Task: estimate the DFT (PBEsol) result for B₂NP (#26) ((001) in-plane biaxial strain of +1.2%).
Answer: V/N 8.8 A^3/atom

In experiments on CaCd2P2 (P-3m1), the volume is 22.28 Å³/atom (diffraction).
Q: What does DFT (PBEsol) give for CaCd₂P₂ (#164)?
A: The V/N is 21.7 A^3/atom.

Q: What does DFT (r2SCAN) give for CsGaPH (#156)?
A: The orientationally averaged effective hole mass (harmonic average) is 0.685 m_0.

Task: estimate the DFT (PBEsol) result for GaAlPBi (#25).
Answer: bulk modulus K 58 GPa

Q: What does DD-RSH-CAM give for As₄Se₃SCl₄ (#8)?
A: The calculated bandgap energy is 1.92 eV.

Q: What does DFT (r2SCAN) give for Pt₂CuGa (#65)?
A: The average DOS within approximately ±0.2 eV of the Fermi level is 0.288 states/eV per atom, the Fermi-surface average of vF is 8.045 10⁵ m/s, the G_Hill is 69.20 GPa, the Hill Young's modulus EH is 187.2 GPa, the directionally averaged bare plasma frequency is 6.226 eV and the (ρλ)_avg over directions is 10.85 10⁻¹⁶ Ω m².

Q: What does GW (G₀W₀@r2SCAN) give for C2BiO3 (C2/m)?
A: The calculated min. direct gap is 4.415 eV.

Task: estimate the PET-OMAD-S (machine-learned potential) result for 3R-silver gallium oxide ((0001) in-plane biaxial strain of -1%).
Answer: energy relative to the unstrained structure 2.242 meV/atom and average of the two in-plane principal stresses (tension taken as positive) -3.055 GPa

Q: What does DFT (r2SCAN) give for Na2CaSbH (P4/mmm)?
A: The V/N is 21.6 A^3/atom.

In the lab, CuInSe2 (I-42d) shows a bulk modulus of 72 GPa (X-ray diffraction in a diamond anvil cell).
Q: What does DFT (r2SCAN) give for chalcopyrite CuInSe2 (I-42d)?
A: The bulk modulus K is 62 GPa.

Q: What does DFT (PBEsol) give for ZnGa₂GeN₄ (#121) ((001) in-plane biaxial strain of +3%)?
A: The lowest Γ-point phonon frequency excluding acoustic modes (imaginary reported as negative) is 175.2 cm-1, the lattice thermal conductivity (κxx + κyy + κzz)/3 at 300 K is 64.58 W/m·K, the in-plane (⊥ c) lattice thermal conductivity at 300 K is 63.45 W/m·K, the c-axis component of the lattice thermal conductivity tensor at 300 K is 66.86 W/m·K and the Tr(κL)/3 at 300 K with zero isotopic mass variance is 69.84 W/m·K.

Q: What does vdW-DF-C09 give for NiSnF₆ (#148) (uniaxial strain ε = -1% along [0001]) (remark: doubtful: it relaxed to a cell whose proportions differ from the given one's by over 8%; without LO-TO splitting)?
A: The maximum zone-center phonon frequency (no LO-TO splitting) is 541 cm-1.

Task: estimate the BEEF-vdW result for HfZrB4 (Pmmm) (1 + 1 superlattice).
Answer: V/N 10.1 A^3/atom

Task: estimate the r2SCAN+D3(BJ) result for copper(I) dicyanamide (CuC₂N₃) (#63) ((010) in-plane biaxial strain of -1%) (remark: doubtful: it relaxed to a cell whose proportions differ from the given one's by over 8%).
Answer: calculated min. direct gap 2.446 eV

Q: What does DFT (PBEsol) give for AuPt₃ (#47)?
A: The room-temperature resistivity is 10.8 uOhm cm.

Task: estimate the PET-OMat-S (machine-learned potential) result for TlGeSbBr₆ (#149).
Answer: G_Hill 4.82 GPa, Hill Young's modulus EH 12.84 GPa, elastic modulus C11 23.68 GPa, elastic modulus C12 13.34 GPa, elastic modulus C13 8.90 GPa and elastic modulus C33 13.14 GPa

Q: What does DFT (r2SCAN) give for Ag₄CuAu₃Bi₄ (#121)?
A: The V/N is 22.0 A^3/atom.

Task: estimate the DFT (PBEsol) result for CuGa3P2Se2 (P-4m2).
Answer: me* 0.07 m_0

Task: estimate the DFT (PBEsol) result for TiAg₂ (#191).
Answer: bulk modulus K 131 GPa

Q: What does DFT (PBEsol) give for MoNi (#129) (using the TaNi cell parameters)?
A: The average DOS within approximately ±0.2 eV of the Fermi level is 1.443 states/eV per atom and the Fermi-surface average of vF is 2.031 10⁵ m/s.

Q: What does PET-OMAD-S (machine-learned potential) give for In₃GaAs₂Bi₂ (#25)?
A: The E_form is -0.04 eV atom⁻¹.

Task: estimate the hybrid DFT (HSE06) result for Al2InP3 (P6322) (-3.6% biaxial strain in the (10-10) plane, other dimensions held) (remark: doubtful).
Answer: lowest Γ-point phonon frequency excluding acoustic modes (imaginary reported as negative) 30.12 cm-1

Q: What does N12-SX give for KAgSe (P63/mmc)?
A: The calculated bandgap energy is 0.97 eV.

Q: What does SCAN give for Mg₄Al (#71)?
A: The calculated bandgap energy is 0.00 eV.